crystal & space group & functional & remark & enthalpy of formation [eV per atom] & experiment \\
\hline
monoclinic O13 V6 & C2/m, no. 12 & PBE+D3 & - & -2.32 & formation enthalpy -4440.5 kJ/mol (298 K) \\
α-NiS & P6$_3$/mmc, no. 194 & vdW-DF-cx & - & -0.37 & formation enthalpy -92.8 kJ/mol (NiAs type, 298 K) \\
monoclinic Ba2 O4 Ti1 & P2$_1$/c, no. 14 & rev-vdW-DF2 & - & -3.21 & formation enthalpy -2243 kJ/mol \\
ZnTe & F-43m & revPBE & - & -0.50 & formation enthalpy -119.2 kJ/mol (zincblende, 298 K) \\
xenotime YPO$_4$ & I4$_1$/amd, no. 141 & r2SCAN & - & -3.28 & - \\
KBH4 & P42/nmc & HSE06 & - & -0.42 & KBH4 (Fm-3m): formation enthalpy -220 kJ/mol \\
rock-salt YbS & Fm-3m & r2SCAN & - & -2.46 & formation enthalpy -97.9 kcal/mol (298 K) \\
YInO3 & P63cm & PBE0 & - & -2.70 & - \\
tetragonal Hf3 Si2 & P4/mbm, no. 127 & r²SCAN0 & - & -0.90 & - \\
farringtonite Mg$_3$(PO$_4$)$_2$ & P2$_1$/c, no. 14 & revTPSS & - & -2.65 & formation enthalpy -3780 kJ/mol (powder, 298 K, tabulated thermochemical value) \\
TlSe-type TlInSe$_2$ & - & r2SCAN & - & -0.68 & - \\
crocoite (PbCrO$_4$) & - & PBE+D3 & D3 may have made this false & -1.72 & formation enthalpy -225.2 kcal/mol (single crystal, 298 K) \\
CsCl-type IrAl & - & vdW-DF2 & - & -0.92 & formation enthalpy -185 kJ/mol, or -0.961 eV per atom (give or take 0.018, by direct synthesis calorimetry) \\
CsCl-type ScRh & - & AM05 & - & -0.97 & formation enthalpy -189 kJ/mol, or -0.979 eV/atom \\
orthorhombic B6 La1 Ni12 & Cmc2$_1$, no. 36 & B3LYP & - & -0.33 & - \\
hexagonal Ir1 Sn1 Zr1 & P$\bar{6}$2c, no. 190 & B3LYP & - & -0.85 & - \\
orthorhombic Cd1 Eu1 Ge1 Se4 & Ama2, no. 40 & B3LYP & - & -1.02 & - \\
cubic Gd1 N1 & Fm$\bar{3}$m, no. 225 & AM05 & - & -1.60 & formation enthalpy -331 kJ/mol (rock salt) \\
cubic Laves phase YIr$_2$ & - & LAK & - & -0.88 & formation enthalpy -178 kJ/mol (give or take 0.029, by direct-synthesis calorimetry) \\
cubic B6 Yb1 & Pm$\bar{3}$m, no. 221 & optB88-vdW & - & -0.43 & - \\
trigonal Ba3 Mg1 O9 Ta2 & P$\bar{3}$m1, no. 164 & optB88-vdW & - & -3.34 & - \\
orthorhombic Ba3 P4 S16 Tb2 & Pbcn, no. 60 & r²SCANh & - & -1.42 & - \\
gamma-Ge$_3$N$_4$ & - & vdW-DF3-opt2 & - & -0.09 & Ge3N4 (phase not stated): formation enthalpy -15.1 kcal/mol (298 K) \\
1T-ZrSe$_2$ & P$\bar{3}$m1, no. 164 & vdW-DF3-opt2 & - & -1.36 & - \\